Simulation summary

plattnerite (lead dioxide)
functional: MACE-MPA-0 (machine-learned potential)
lowest optical phonon at the zone centre (negative if imaginary): 67.39 cm⁻¹

NbW2CN2 in Cm, +1.5% biaxial strain in the (001) plane
functional: DFT (PBEsol)
lattice constant a: 7.680 Å
lattice constant b: 2.940 Å
lattice constant c: 5.729 Å
density: 13.17 g/cm³
mean distance to the nearest neighbour: 2.172 Å
shortest distance from W to its first shell of neighbours: 2.144 Å

rocksalt lithium chloride, +1.6% [001] uniaxial strain, lateral dimensions fixed
functional: DFT (PBEsol)
lowest optical phonon at the zone centre (negative if imaginary): 171.9 cm⁻¹
mean electronic relative permittivity: 3.059
long-wavelength refractive index (mean over directions): 1.749
birefringence (extraordinary less ordinary index): 0.003
experimental value: unstrained LiCl (Fm-3m): electronic permittivity = 2.8 (square of refractive index), refractive index = 1.662 (at 589.3 nm, immersion method)

CsVBr3 in P63/mmc, +4.5% biaxial strain in the (10-10) plane, other dimensions held
functional: HSE06+D3(BJ)
remark: not the ground state
largest spin moment on one atom: 2.574 μB
experimental value: unstrained CsVBr3 (CsNiCl3 type, P63/mmc): ordered moment = 1.8 μB (for V, extrapolated to 0 K, neutron diffraction)

Sn<sub>3</sub>Se<sub>4</sub>S<sub>2</sub>, 2D slab, ΔL/L<sub>0</sub> = +2% along the in-plane direction orthogonal to a shortest lattice vector, other dimensions clamped
functional: r2SCAN meta-GGA
hole mass (harmonic mean over directions): 0.474 m_e
energy relative to the unstrained cell: 3.401 meV/atom
uniaxial stress, positive in tension: 1.318 N/m

lithium titanium sulfide LiTi<sub>3</sub>S<sub>6</sub> in No. 164
functional: PBE+D3(BJ)
remark: without LO-TO splitting
highest zone-center phonon: 433 cm-1

ordered PbS<sub>0.25</sub>Se<sub>0.75</sub> in No. 74
functional: r2SCAN+rVV10
computed band gap: 0.44 eV

Fe2CoNi in Fm-3m, at 3 GPa
functional: vdW-DF-cx
density of states within about 0.2 eV of the Fermi level: 1.464 states/eV per atom
mean Fermi velocity: 1.995 10⁵ m/s
spin polarisation near the Fermi level: -80.03 %
largest spin moment on one atom: 2.643 μB

NbP in P63/mmc, started as NiAs type
functional: DFT (PBEsol)
bulk modulus: 199 GPa
experimental value: NbP (I41md): bulk modulus = 207 GPa (synchrotron XRD in a diamond anvil cell)

6H-SiC in P63mc, started as P63mc (form 2)
functional: DFT (PBEsol)
volume: 10.4 Å³/atom
experimental value: volume = 10.36 Å³/atom (6-layer polytype, diffraction)

ZnO (zinc oxide), 2D slab, +3% in-plane biaxial strain
functional: r2SCAN meta-GGA
energy relative to the unstrained cell: 40.05 meV/atom
mean in-plane stress, positive in tension: 4.920 N/m

SnGeO2 in P4/nmm, +1.5% biaxial strain in the (001) plane, other dimensions held
functional: HSE06@PBE
computed smallest direct gap: 2.611 eV

GaNbO<sub>4</sub> (gallium niobate) in No. 115
functional: HSE06 hybrid DFT
computed band gap: 3.74 eV

ordered AlSe<sub>0.5</sub>S<sub>0.5</sub> in No. 187, under biaxial strain of +1.6% in the (0001) plane
functional: PBEsol0
computed smallest direct gap: 3.579 eV

Os2Ge3 in P-4c2
functional: DFT-LDA
volume: 15.1 Å³/atom
experimental value: volume = 15.02 Å³/atom (diffraction)

nickel vanadium silicide Ni<sub>2</sub>VSi in No. 25
functional: PET-OMat-S (machine-learned potential)
remark: without LO-TO splitting
highest zone-center phonon: 333 cm-1

ordered Mg<sub>0.5</sub>Zn<sub>0.5</sub>O in No. 156, under biaxial strain of -1.5% in the (0001) plane
functional: DFT (PBEsol)
energy relative to the unstrained cell: 3.652 meV/atom
mean in-plane stress, positive in tension: -3.182 GPa

cesium iron gallium sulfide Cs<sub>2</sub>FeGaS<sub>4</sub> in No. 5, +3% biaxial strain in (001), no Poisson relaxation
functional: WC
remark: doubtful
electron effective mass: 4.09 m_e

Ag-Cu-Au-Sn compound AgCuAu<sub>2</sub>Sn<sub>2</sub> in No. 71, +0.75% [001] uniaxial strain
functional: PBE+rVV10L
density of states within about 0.2 eV of the Fermi level: 0.357 states/eV per atom

silver antimonide Ag<sub>3</sub>Sb in No. 187, under biaxial strain of -1% in the (0001) plane
functional: DFT (PBEsol)
energy relative to the unstrained cell: 1.719 meV/atom
mean in-plane stress, positive in tension: -1.512 GPa

Ca-Mg-Bi compound CaMg<sub>2</sub>Bi<sub>2</sub> in No. 164, -3% [11-20] uniaxial strain
functional: B3LYP
computed smallest direct gap: 1.802 eV

cubic double perovskite BYNO, shear strain of +5.4% between the [110] and [001] directions
functional: PET-OMAD-S (machine-learned potential)
lowest optical phonon at the zone centre (negative if imaginary): 47.16 cm⁻¹

Ni in Fm-3m, spins alternating (001) planes
functional: optB88-vdW
remark: doubtful
density of states within about 0.4 eV of the Fermi level: 2.102 states/eV per atom

In<sub>6</sub>AlBN<sub>8</sub> in No. 111
functional: GFN1-xTB (tight binding)
bulk modulus: 93 GPa

1T-HfS2 in P-3m1, -1% uniaxial strain along [1-100]
functional: PBE+D3(BJ)
lattice constant a: 3.581 Å
lattice constant c: 5.776 Å
density: 6.244 g/cm³
mean distance to the nearest neighbour: 2.532 Å
shortest distance from Hf to its first shell of neighbours: 2.532 Å
longest distance from Hf to its first shell of neighbours: 2.540 Å
experimental value: unstrained HfS2 (CdI2 type, P-3m1): a = 3.635 Å; unstrained HfS2 (hexagonal, P-3m1): density = 6 g/cm³

KLaRuO4 in I4mm, +1.5% biaxial strain in the (001) plane
functional: DFT (PBE)
volume: 14.2 Å³/atom

ordered W<sub>0.75</sub>Mo<sub>0.25</sub>S<sub>2</sub> in No. 187, under biaxial strain of -4.5% in the (0001) plane
functional: PBE+D3(BJ)
lattice constant a: 3.010 Å
lattice constant c: 24.61 Å
density: 7.776 g/cm³
mean distance to the nearest neighbour: 2.380 Å
shortest distance from W to its first shell of neighbours: 2.383 Å
longest distance from W to its first shell of neighbours: 2.383 Å

cubic potassium bismuthide, +1% [110] uniaxial strain
functional: DFT (PBEsol)
lowest optical phonon at the zone centre (negative if imaginary): 52.95 cm⁻¹

Al<sub>3</sub>As<sub>2</sub>Sb in No. 119
functional: PET-MAD-S 1.6 (machine-learned potential)
bulk modulus: 61 GPa

K<sub>2</sub>TiCl<sub>6</sub> (potassium hexachlorotitanate) in No. 225, same cell size and shape as Rb<sub>2</sub>TiCl<sub>6</sub>
functional: DFT (PBE)
lowest optical phonon at the zone centre (negative if imaginary): -38.17 cm⁻¹
mean electronic relative permittivity: 3.009
long-wavelength refractive index (mean over directions): 1.734
birefringence (extraordinary less ordinary index): 0.000

Bi<sub>2</sub>Sb<sub>2</sub>S<sub>3</sub>Te<sub>3</sub> in No. 8, under biaxial strain of -2% in the (010) plane
functional: PBE+D3(BJ)
longest distance from Sb to its first shell of neighbours: 2.737 Å
strain normal to the (010) plane: 1.291 %

tantalum tungsten carbide Ta<sub>5</sub>W<sub>2</sub>C<sub>7</sub> in No. 166
functional: r2SCAN meta-GGA
volume: 10.9 Å³/atom